First-principles data

With HSE06+D3, we obtain for CsCuTe (cesium copper telluride) (P4/nmm) a magnetization M of 0.0 μB per atom. Calculations on Ta2FeCo5B2 (tantalum iron cobalt boride) (P4/mbm) with r²SCAN yield a magnetization M of 0.9 μB per atom. Calculations on GaRhV2O8 (C2/m) with r2SCAN+U yield a density ρ of 4.76 g/cm^3 and an energy above the lowest-energy combination of other phases of -7 meV/atom. With HSE, we obtain for GeIn2N4Zn (I-42m) a calculated minimum vertical gap between the valence and conduction bands of 1.57 eV and a calculated fundamental gap including spin–orbit effects of 1.56 eV. Calculations on the (101) facet of CoTiTaO6 (cobalt titanium tantalum oxide) (P42nm) (no spin) with r2SCAN+U (remark: may be polar) yield a specific surface energy of 1.6 J m-2. Calculations on the MnP-type AsRu(011) surface with r²SCAN yield a molecular H2 adsorption energy (DFT, r2SCAN) of -0.41 eV. With r²SCAN, we obtain for Ni29Al5P5 (nickel aluminum phosphide) (Pmmm) a heat of formation of -0.5 eV/atom. With r2SCANh, we obtain for Li11Nb4O48ScTe8Zr4 (P1) a calculated fundamental gap including spin–orbit effects of 2.50 eV, a density ρ of 5.15 g/cm^3 and an energy above the lowest-energy combination of other phases of 44 meV/atom. Calculations on Br5Mg2PZn2 (P21/m) with r²SCAN yield a heat of formation of -1.2 eV/atom. Calculations on TaW2Ga2B4 (tantalum tungsten gallium boride) (Immm) with r²SCAN yield a magnetization M of 0.0 μB per atom. Calculations on Ba3CdIr4K8O16 (C2) with r2SCANh yield a largest site-resolved magnetic moment of 1.17 μ_B, a saturation magnetization of 0.00 T and an energy change from FM to the most stable non-FM ordering of -5 meV per magnetic atom. Calculations on perovskite O3PrSc with r²SCAN yield a r2SCAN high-frequency relative permittivity of 4.56. With HSE, we obtain for inverse spinel Mg2O4Ti (Imma) a magnetization M of 0.0 μB per atom. Calculations on intermetallic LiY3Zn4 (Im-3m) with r²SCAN yield an average volume per atom of 22 Å^3/atom. Calculations on the BrPSn2(01-12) surface (R-3m) with r2SCAN+rVV10 yield an electron work function of 4.0 eV. With r²SCAN, we obtain for the intermetallic LiTa3Os4(103) surface (I4/mmm) a specific surface energy of 3.4 J m-2. Calculations on CaO2 (calcium oxide) (I4/mmm) with r2SCAN+rVV10 yield a calculated band gap E_g of 3.6 eV. Calculations on the (30-32) surface of Na3Be2ZnP3 (P-62m) with r²SCAN yield a specific surface energy of 0.7 J m-2. With r²SCAN, we obtain for ScTi2B6 (scandium titanium boride) (R-3m) a magnetization M of 0.0 μB per atom. With r²SCAN, we obtain for Rh2InSn3 (Fmm2) a magnetization M of 0.0 μB per atom. Calculations on Mg27Te16Se7S4 (F-43m) with r2SCAN+rVV10 yield a heat of formation of -1.2 eV/atom. With r²SCAN, we obtain for the intermetallic ScFe2Sn(112) surface (I4/mmm) a specific surface energy of 1.2 J m-2. Calculations on the intermetallic FeNiAl2(210) surface (Fm-3m) with r²SCAN yield an electron work function of 4.3 eV. Calculations on ordered Mg0.5Zn0.5O (P4/nmm) with r²SCAN (remark: or more) yield an effective hole mass m_h* along the direction of largest mass of 50 m_e. Calculations on C2SiTi4 (Cmcm) with r²SCAN yield an average volume per atom of 13 Å^3/atom. Calculations on the spinel CaS4Y2(100) surface with r²SCAN yield a specific surface energy of 0.6 J m-2. Calculations on the BiCaMoNaO6(102) surface (P21) with r²SCAN yield a specific surface energy of 0.6 J m-2. Calculations on Ni4PtO6 (nickel platinum oxide) (Fddd) with r2SCAN+U yield a magnetization M of 0.0 μB per atom. With r2SCAN+rVV10, we obtain for HfWMoC2N2H2 (P3m1) a density ρ of 9.96 g/cm^3, an energy above the lowest-energy combination of other phases of 172 meV/atom, a cohesive energy of 6.22 eV/atom and a density of states at the Fermi level of 0.01 per eV per atom. With r²SCAN, we obtain for C3Ca20O42Si8 (P1) a magnetization M of 0.0 μB per atom. With r²SCAN, we obtain for Zr4SnS8 (zirconium tin sulfide) (R-3m) a density ρ of 3.91 g/cm^3, an energy above the lowest-energy combination of other phases of 65 meV/atom, a cohesive energy of 5.41 eV/atom and a density of states at the Fermi level of 0.40 per eV per atom. Calculations on BaSi (barium silicide) (Cmcm) with r²SCAN yield a heat of formation of -0.5 eV/atom. As measured, BaSi (Cmcm) has a formation enthalpy of -100 kJ/mol (give or take 0.03, by Knudsen effusion).